rev-vdW-DF2 run on rhombohedral CdSnF4 in R-3m, No. 166 finished: calculated direct gap E_g,dir = 3.196 eV
GLLB-SC run on orthorhombic ordered Ti0.5Hf0.5O2 in Cmmm, No. 65, ε_biax = +1.6% in the (001) plane finished: CBM effective mass = 1.20 m_0
PBE run on ZnSe in P63mc, on the lattice of ZnS (remark: without LO-TO splitting) finished: maximum zone-center phonon frequency (no LO-TO splitting) = 264 cm-1; vs measured: unstrained ZnSe (zinc blende, F-43m): highest zone-centre phonon = 205 cm⁻¹ (powder, 300 K, Raman scattering)
PBE run on ScVTe10, two-dimensional (2D) nanosheet, under an in-plane biaxial strain of -1.6% (remark: doubtful) finished: E_vac − E_F = 4.68 eV
GFN1-xTB (tight binding) run on In3GaN4 in Pm, +1.6% uniaxial strain along [010] finished: V/N = 16.2 A^3/atom
MACE-MPA-0 (machine-learned potential) run on monoclinic Mg2GeSiN4 in Pc, No. 7 finished: V/N = 11.5 A^3/atom
r2SCAN run on half-Heusler TiCoSb in F-43m, +1.2% uniaxial strain along [110] finished: calculated E_g = 1.15 eV
PBE run on trigonal GaBP2 in P3m1, No. 156, uniaxial [0001] strain of +2%, laterally clamped finished: mean NN distance = 2.107 angstrom, minimum distance from P to its nearest neighbors = 2.008 angstrom, maximum distance from P to its first-shell neighbors = 2.406 angstrom
PBE run on aragonite-type PbCO3, +2% biaxial (001) strain at constant perpendicular cell length finished: strain-induced change in total energy = 3.061 meV/atom, avg. in-plane stress (+ = tension) = 2.013 GPa
optB88-vdW run on Mo3CB2 in Amm2 finished: V/N = 11.1 A^3/atom
PBE+D3(BJ) run on hexagonal B2NP in P-6m2, No. 187 (remark: without LO-TO splitting) finished: maximum zone-center phonon frequency (no LO-TO splitting) = 1346 cm-1
LDA run on Nb3WS4Se4, two-dimensional (2D) nanosheet, +2% in-plane uniaxial strain perpendicular to the shortest lattice vector (remark: doubtful) finished: E_vac − E_F = 5.81 eV
MACE-MPA-0 (machine-learned potential) run on orthorhombic ZrTa2TiSi4 in Pmm2, No. 25, [010] axis strained uniaxially by -1.5% finished: V/N = 16.0 A^3/atom
PBEsol run on tetragonal Pt3Ag2Cu7 in P-4m2, No. 115 finished: electronic density of states near the Fermi level (within about 0.4 eV) = 0.409 states/eV per atom
SevenNet-0 (machine-learned potential) run on cubic Cs2LiMnC6N6 in Fm-3m, No. 225, [110] axis strained uniaxially by -3% finished: V/N = 19.4 A^3/atom; vs measured: unstrained Cs2LiMnC6N6 (Fm-3m): volume = 18.96 Å³/atom (diffraction)
HSE06@PBE run on trigonal CdZn2S2Se in P3m1, No. 156, +2.4% biaxial (0001) strain at constant perpendicular cell length finished: calculated E_g = 1.60 eV